Computed values

Q: What does DFT (PBEsol) give for a 2D form of ordered HfS1.5Se0.5?
A: The effective mass of electrons is 0.36 m₀.

Task: estimate the DFT (r2SCAN) result for Na2MgH4 (I4/mmm).
Answer: lowest zone-center optical phonon frequency (negative if imaginary) 106.6 cm⁻¹

Task: estimate the PBE0-1/3 result for BaLaNiSbO6 (#8) (pressure: 4 GPa).
Answer: total magnetic moment per atom 0.20 μB/atom

Q: What does MACE-MPA-0 (machine-learned potential) give for TiWSi4 (#129)?
A: The C44 is 134.1 GPa, the VRH Poisson's ratio is 0.227, the longitudinal acoustic velocity (polycrystalline average) is 7.140 km/s, the transverse elastic wave velocity in the polycrystal is 4.244 km/s and the Debye temperature from elastic constants is 585.7 K.

Task: estimate the hybrid DFT (HSE06) result for Ta2V3W (R-3m).
Answer: density of states within about 0.2 eV of the Fermi energy 0.253 states/eV per atom, Hill shear modulus 99.70 GPa, Hill-averaged Young's modulus 263.1 GPa, C11 370.2 GPa, C12 178.3 GPa and C13 176.4 GPa

Q: What does HISS give for Sc2C (#164) (pressure: 8 GPa)?
A: The density of states within about 0.2 eV of the Fermi energy is 0.395 states/eV per atom and the ⟨vF⟩ is 2.895 10⁵ m/s.

Task: estimate the DFT (PBEsol) result for HfFe2In (#123).
Answer: density 11.53 g/cm^3, ⟨dNN⟩ 2.668 Å, cell parameter a 4.268 Å, unit-cell edge length c 3.201 Å and mean distance between the hafnium site and the 14 closest atoms 2.844 Å

Q: What does DFT (PBEsol) give for MgZnMo2O8 (#3) (under +1.5% shear between [010] and [001])?
A: The strain-induced change in total energy is 0.404 meV per atom and the shear stress is 0.813 GPa.

Task: estimate the r2SCAN+D3(BJ) result for 1T-NbS2 (-1.5% [0001] uniaxial strain).
Answer: volume per atom 18.9 Å³ per atom

Q: What does DFT (PBEsol) give for Ir5Ni (#65) (in the Co5Ni lattice)?
A: The density of states within about 0.2 eV of the Fermi energy is 0.864 states/eV per atom.

Q: What does MACE-MPA-0 (machine-learned potential) give for CoFeBi2O8 (#65) (+2.25% (100) biaxial strain, out-of-plane dimension fixed)?
A: The strain-induced change in total energy is 12.41 meV per atom and the ⟨σ∥⟩ (tension positive) is 6.714 GPa.

Task: estimate the LDA+U result for C2ZnN2Te2 (#12) (pressure: 0.5 GPa).
Answer: calculated band-gap energy 0.42 eV

Task: estimate the SG4 result for kesterite Cu2ZnSnSe4 (#82) (+1.5% (110) biaxial strain).
Answer: strain-induced change in total energy 3.276 meV per atom and ⟨σ∥⟩ (tension positive) 1.612 GPa

Task: estimate the DFT (PBEsol) result for Ca2IrO4 (#139) (remark: without LO-TO splitting).
Answer: maximum zone-center phonon frequency (no LO-TO splitting) 776 cm⁻¹

Q: What does DFT (r2SCAN) give for InSnBi (#62) (+0.5% (010) biaxial strain)?
A: The longest Bi–X distance (X = first-shell neighbor) is 3.923 Å.

Q: What does DFT (PBEsol) give for KAg3CdC6N6 (#149)?
A: The effective mass of electrons is 0.50 m₀.

Q: What does DFT (PBEsol) give for SrYAgSe3 (Cmcm) (+1.5% biaxial strain in the (100) plane)?
A: The direction-averaged hole mass mh (harmonic mean) is 0.364 m₀, the strain-induced change in total energy is 3.045 meV per atom and the ⟨σ∥⟩ (tension positive) is 1.335 GPa.

Task: estimate the DFT (PBEsol) result for Sc5Bi4Te (#71) (in the Sc5Bi4Se lattice).
Answer: density of states within about 0.2 eV of the Fermi energy 0.295 states/eV per atom

Q: What does MACE-MPA-0 (machine-learned potential) give for RuCuAl4 (#123) (+1.5% (001) biaxial strain)?
A: The volume per atom is 16.9 Å³ per atom.

Task: estimate the rev-vdW-DF2 result for Pt2Te3 (#166).
Answer: volume per atom 24.2 Å³ per atom
In experiments on it, the volume is 23.54 Å³/atom (diffraction).

Q: What does DFT (r2SCAN) give for SrMoS4 (#141) (+3% (001) biaxial strain)?
A: The direction-averaged hole mass mh (harmonic mean) is 2.029 m₀, the strain-induced change in total energy is 6.778 meV per atom and the ⟨σ∥⟩ (tension positive) is 1.227 GPa.

Task: estimate the r2SCAN+D3(BJ) result for TiNb3S4Se4 (#156) (pressure: 1.5 GPa).
Answer: cell parameter a 3.385 Å, unit-cell edge length c 24.51 Å, density 5.261 g/cm^3, ⟨dNN⟩ 2.499 Å, shortest Ti–neighbor distance in the first coordination shell 2.411 Å and longest Ti–X distance (X = first-shell neighbor) 2.568 Å

Q: What does optPBE-vdW give for ZrOsCoGa (F-43m) (on the lattice of ZrFeCoGa)?
A: The C44 is 114.0 GPa, the highest spin moment of any atom is 0.000 Bohr magnetons, the VRH Poisson's ratio is 0.340, the longitudinal acoustic velocity (polycrystalline average) is 5.797 km/s, the transverse elastic wave velocity in the polycrystal is 2.855 km/s and the Debye temperature from elastic constants is 397.4 K.

Task: estimate the hybrid DFT (HSE06) result for ordered GaAs0.4P0.6 (#119).
Answer: calculated band-gap energy 2.09 eV
When GaAs0.4P0.6 (alloy, F-43m) is measured, the band gap is 2.1 eV (300 K).